DFT results

## monoclinic AlAs₄B₃ in C2/m, monoclinic
PBE+D3(BJ) results
density ρ: 4.859 g/cm^3
average nearest-neighbor distance ⟨dNN⟩: 1.972 Å
lattice constant a: 24.62 Å
cell length b: 3.305 Å
cell length c: 6.114 Å
β angle of the conventional unit cell: 99.44 degrees

## rhombohedral CdZnS₂ (cadmium zinc sulfide) in R3m, rhombohedral
PBE results
density ρ: 4.356 g/cm^3
average nearest-neighbor distance ⟨dNN⟩: 2.409 Å
lattice constant a: 4.010 Å
cell length c: 19.86 Å
⟨d⟩ from the Zn site to its 4 NNs: 2.404 Å

## tetragonal InO₈Si₂Ta in I4̄m2, tetragonal
PBE results
density ρ: 6.086 g/cm^3
average nearest-neighbor distance ⟨dNN⟩: 1.722 Å
lattice constant a: 6.596 Å
cell length c: 6.020 Å
⟨d⟩ from the In site to its 8 NNs: 2.258 Å

## cubic perovskite NbO₃Sr in Pm3̄m, cubic, biaxial ε∥ = -1.5%, (110) plane
PBEsol results
density ρ: 5.943 g/cm^3
average nearest-neighbor distance ⟨dNN⟩: 2.155 Å
minimum distance from O to its nearest neighbors: 1.979 Å
longest O bond length in the first coordination shell: 2.009 Å
relative change in the (110) interplanar spacing: 1.387 %

## orthorhombic WTiN (tungsten titanium nitride) in Pmn2₁, orthorhombic
PBEsol results
density ρ: 11.48 g/cm^3
average nearest-neighbor distance ⟨dNN⟩: 2.059 Å
lattice constant a: 2.922 Å
cell length b: 5.195 Å
cell length c: 4.681 Å
⟨d⟩ from the W site to its 3 NNs: 2.103 Å

## ε-indium(II) selenide
PBE+D3(BJ) results
density ρ: 5.543 g/cm^3
average nearest-neighbor distance ⟨dNN⟩: 2.655 Å
lattice constant a: 4.024 Å
cell length c: 16.56 Å
shortest interatomic distance involving In: 2.655 Å
experiment: a = 4.005, c = 16.64 Å (X-ray diffraction); InSe (phase not stated): density = 5.55 g/cm³

## orthorhombic LuInO₃ (lutetium indium oxide) in Pnma, orthorhombic
PBE results
density ρ: 8.751 g/cm^3
average nearest-neighbor distance ⟨dNN⟩: 2.138 Å
lattice constant a: 5.710 Å
cell length b: 8.302 Å
cell length c: 5.408 Å
shortest interatomic distance involving In: 2.130 Å
experiment: LuInO3 (P63cm): density = 8.3 g/cm³

## tetragonal strontium titanium trioxide (SrTiO₃) in P4mm, tetragonal
PBE results
density ρ: 4.946 g/cm^3
average nearest-neighbor distance ⟨dNN⟩: 2.077 Å
lattice constant a: 3.932 Å
cell length c: 3.983 Å
⟨d⟩ from the Sr site to its 8 NNs: 2.751 Å
experiment: SrTiO3 (tausonite, cubic perovskite, Pm-3m): density = 5.12 g/cm³

## cubic Co₃HgC (cobalt mercury carbide) in Pm3̄m, cubic
PBE results
density ρ: 11.34 g/cm^3
average nearest-neighbor distance ⟨dNN⟩: 2.084 Å
lattice constant a: 3.849 Å
⟨d⟩ from the Co site to its 2 NNs: 1.924 Å

## orthorhombic Ge₂O₈SnZr in Cmmm, orthorhombic
PBEsol results
density ρ: 6.093 g/cm^3
average nearest-neighbor distance ⟨dNN⟩: 1.934 Å
lattice constant a: 6.510 Å
cell length b: 6.617 Å
cell length c: 6.115 Å
⟨d⟩ from the Zr site to its 6 NNs: 2.071 Å

## orthorhombic GeO₆Pb₂Zr in Pmm2, orthorhombic
PBE+D3(BJ) results
density ρ: 8.135 g/cm^3
average nearest-neighbor distance ⟨dNN⟩: 2.007 Å
lattice constant a: 3.941 Å
cell length b: 7.658 Å
cell length c: 4.561 Å
⟨d⟩ from the Pb site to its 4 NNs: 2.533 Å

## KScNb2O6 in Amm2
r²SCAN results
density ρ: 4.691 g/cm^3
average nearest-neighbor distance ⟨dNN⟩: 2.076 Å
lattice constant a: 7.953 Å
cell length b: 5.545 Å
cell length c: 5.873 Å
⟨d⟩ from the Nb site to its 6 NNs: 2.016 Å